crystal, experimental value, theory, cell volume per atom [A^3/atom]
cubic diamond (C), "volume 5.67 Å³/atom (303 K, diffraction)", DFT (r2SCAN), 5.6